Simulation summary

- hexagonal LaCl3 (P63/mmc): DFT (r2SCAN) calculated band gap 3.51 eV; vs measured: LaCl3 (P63/m): band gap = 7.0 eV
- orthorhombic GaMo4Se8 (Imm2): DFT-PBE density 6.62 g/cm³, energy above competing phases 59 meV/atom, cohesive energy 4.35 eV/atom
- Sb2Te2S (Pm): hybrid DFT (HSE06) calculated band gap 0.97 eV
- monoclinic Fe2NBr3 (C2/m): r2SCAN+U+rVV10 calculated band gap 1.58 eV
- CdGa2S4 (P-42c): DFT (r2SCAN) formation energy -0.83 eV/atom
- tetragonal RbTlRe2O8 (I-4): r2SCANh calculated least direct gap 4.84 eV, calculated band gap with spin-orbit coupling 4.50 eV, density 5.92 g/cm³, energy above competing phases 0 meV/atom
- orthorhombic Sr(OH)2·2H2O (Aea2): r2SCAN+rVV10 volume 9.5 Å³/atom
- tetragonal MnRhPtZn (P4mm), temperature: 1200: PET-OMat difference between the largest and the smallest expansion along the cell's axes, from 300 K to 1200 K, in dynamics under a universal potential 5.0 10⁻⁶/K
- Ca2Zn2HfN4 (R-3m): DFT-PBEsol mean linear thermal expansion at 300 K in the full quasi-harmonic approximation by PBEsol 13.4 10⁻⁶/K, share of the other modes' expansion at 300 K that stiffening modes cancel, by PBEsol 0.0 %
- monoclinic SrCrMoO7 (C2/m): DFT (r2SCAN) density 3.41 g/cm³, energy above competing phases 44 meV/atom, cohesive energy 5.39 eV/atom
- hexagonal NaYPb (P63/mmc): DFT (r2SCAN) density 6.40 g/cm³, energy above competing phases 0 meV/atom, cohesive energy 3.20 eV/atom, states at Fermi level 0.08 per eV per atom
- rhombohedral Ni10Si3O16 (R-3m): r2SCAN+U formation energy -1.83 eV/atom